{"formula": "MnHg2Ga2", "sg": "Fmmm", "xc": "GGA-PBE", "remark": "not the ground state", "net magnetization [μ_B/atom]": 0.2}
{"formula": "β-carborundum", "xc": "PW91", "mh* (harmonic average over directions) [m_0]": 0.491, "observed": "hole mass = 0.45 m_e (3C)"}
{"formula": "TiAl3O6", "sg": "R3", "xc": "r²SCAN", "electronic DOS in a window of about ±0.2 eV centered on the Fermi energy [states/eV per atom]": 0.418, "spin polarization ratio near the Fermi energy [%]": 100, "largest atomic spin magnetic moment [μ_B]": 0.699}
{"formula": "Cu3Al4", "sg": "C2/m", "xc": "GGA-PBEsol", "Cu-site bond distance averaged over the first neighbor shell [angstrom]": 2.506}
{"formula": "WGe2SiO8", "sg": "C2/m", "xc": "LDA", "mean bond length between the W site and its 6 nearest neighbours [angstrom]": 1.965}
{"formula": "MgNiO2", "sg": "R-3m", "case": "-1.2% biaxial strain in the (0001) plane", "xc": "MACE-MPA-0 (machine-learned potential)", "strain energy per atom [meV per atom]": 3.300, "mean in-plane stress (negative in compression) [GPa]": -4.599}
{"formula": "MnFe2Co2", "sg": "Fmmm", "xc": "MEAM (force field)", "remark": "doubtful: it relaxed to a cell whose proportions differ from the given one's by over 8%", "volume per atom [Å^3/atom]": 11}
{"formula": "BaIn", "sg": "Pm-3m", "xc": "AM05", "electronic DOS in a window of about ±0.2 eV centered on the Fermi energy [states/eV per atom]": 0.838, "average vF [10⁵ m/s]": 4.947}
{"formula": "Fe3CoPdNi7", "sg": "Pmm2", "xc": "GGA-PBEsol", "volume per atom [Å^3/atom]": 11}
{"formula": "FePtNi6", "sg": "Pmm2", "case": "+2% biaxial strain in the (010) plane, other dimensions held", "xc": "GGA-PBEsol", "calculated electronic band gap [eV]": 0.0}
{"formula": "NaAuTe", "sg": "P6_3/mmc", "case": "+1% uniaxial strain along [0001]", "xc": "MACE-MPA-0 (machine-learned potential)", "volume per atom [Å^3/atom]": 28, "observed": "unstrained NaAuTe (P63/mmc): volume = 25.54 Å³/atom (diffraction)"}
{"formula": "HgSiN2", "sg": "P-6m2", "xc": "PBE+D3(BJ)", "a-axis length [angstrom]": 3.425, "lattice constant c [angstrom]": 5.724, "mass per unit volume [g/cc]": 7.329, "mean nearest-neighbor separation [angstrom]": 1.978}
{"formula": "CuAu-ordered InGaP2", "sg": "P-4m2", "xc": "MACE-MPA-0 (machine-learned potential)", "bulk modulus K [GPa]": 74}
{"formula": "h-BN", "sg": "P63/mmc", "case": "at 2 GPa", "xc": "rev-vdW-DF2", "elastic constant C33 [GPa]": 57.54, "elastic constant C44 [GPa]": 5.82, "Poisson's ratio (Hill)": 0.235, "observed": "BN (hexagonal (h-BN), P63/mmc) at ambient pressure: Poisson's ratio = 0.2; BN (hexagonal, P63/mmc) at ambient pressure: C33 = 32 GPa, C44 = 2.52 GPa (pyrolytic)"}
{"formula": "Cd2SeTe", "sg": "P3m1", "case": "+1.5% biaxial strain in the (0001) plane", "xc": "GGA-PBEsol", "remark": "doubtful: the gap is so narrow that the bands may be crossed or inverted", "calculated Eg (direct) [eV]": 0.123}
{"formula": "GeHf5N8", "sg": "I-4", "xc": "LDA", "conduction-band effective mass [m_0]": 3.89}
{"formula": "Na2Te (disodium telluride)", "sg": "P6_3/mmc", "xc": "HSE06@PBE", "calculated Eg (direct) [eV]": 1.924}
{"formula": "YScInN3", "sg": "I4mm", "xc": "GW (G₀W₀@PBEsol)", "calculated Eg (direct) [eV]": 1.522}
{"formula": "cubic perovskite caesium calcium fluoride", "xc": "GGA-PBEsol", "ΔHf [eV atom⁻¹]": -3.5}
{"formula": "CoPt3Al6", "sg": "P3m1", "case": "+2.4% biaxial strain in the (0001) plane", "xc": "LDA", "electronic DOS in a window of about ±0.2 eV centered on the Fermi energy [states/eV per atom]": 0.342}
{"formula": "Sn2SrCaHf4O12", "sg": "I4/mmm", "xc": "optB86b-vdW", "calculated electronic band gap [eV]": 2.9}
{"formula": "Ge3Si3C2", "sg": "Pmm2", "xc": "AM05", "electronic DOS in a window of about ±0.4 eV centered on the Fermi energy [states/eV per atom]": 0.168}
{"formula": "Ba2TiSnO6", "sg": "Fm-3m", "xc": "vdW-DF-C09", "volume per atom [Å^3/atom]": 13}
{"formula": "TaNiIn2", "sg": "I4/mmm", "xc": "SevenNet-l3i5 (machine-learned potential)", "min. optical phonon freq. at Γ (imag. as negative) [1/cm]": -78.68}